formula & symmetry & system & method & remark & result & expt. \\
\hline
HfSiC$_{2}$ & R3m & - & AM05 & doubtful & electron effective mass 0.46 m₀ & - \\
spinel V$_{3}$O$_{4}$ & - & using the Fe$_{3}$O$_{4}$ cell parameters & optB86b-vdW & - & density of states N(E) averaged over approximately E$_{F}$ ± 0.4 eV 0.806 states/eV per atom; DOS spin polarization near E$_{F}$ 22.98 %; largest local spin magnetic moment μ$_{spin}$ 1.642 μ_B & - \\
HfSiO$_{4}$ & F$\bar{4}$3m & - & RPBE & - & volume 24.2 Å³ per atom & HfSiO4 (I41/amd): volume = 10.73 Å³/atom (diffraction) \\
zinc-blende MgO & - & - & rigid-ion Morse (force field) & - & total energy per atom referenced to the wurtzite (B4) structure 23.48 meV atom⁻¹ & - \\